LiAg₂TaTe₄ [I222]
functional: r²SCAN+rVV10
volume: 29 Å³ per atom

Cs₃PdH₃ [P4/mmm]
functional: DFT-r2SCAN
energy of formation: -0.3 eV per atom

matlockite-type lead bromide fluoride
functional: PBE0
net moment: 0.0 μB per atom

YPt2Si [Cmcm]
functional: DFT-r2SCAN
density: 11.38 g/cm³
energy above competing phases: 27 meV/atom
cohesive energy: 6.25 eV/atom
states at Fermi level: 0.64 per eV per atom

Cs₄Au₃PH₂ [Amm2]
functional: r²SCAN+rVV10
energy of formation: -0.3 eV per atom

SbTeCl [P6₃mc]
functional: r²SCAN+rVV10
density: 5.05 g/cm³
energy above competing phases: 4 meV/atom
cohesive energy: 2.76 eV/atom

anhydrous magnesium chloride [Pa3̄]
functional: DFT-HSE06
theoretical band gap: 5.7 eV
experimental value: MgCl2 (R-3m): band gap 7.5 eV (estimated from Cl K X-ray emission and absorption spectra)

Na₂NiFeO₄ [P2/c]
functional: r²SCAN+U
volume: 10 Å³ per atom

BaLa₂FeS₅ [I4/mcm]
functional: DFT-PBE
density: 4.85 g/cm³
energy above competing phases: 37 meV/atom
cohesive energy: 5.19 eV/atom

NaBiCu₂O₄ [P4/mmm]
functional: r²SCAN+rVV10
theoretical band gap: 0.2 eV

RbNiPO₄ [Pna2₁]
functional: r²SCAN+U
theoretical band gap: 3.5 eV

Y₂TcO₅ [C2/m]
functional: DFT-r2SCAN
net moment: 0.0 μB per atom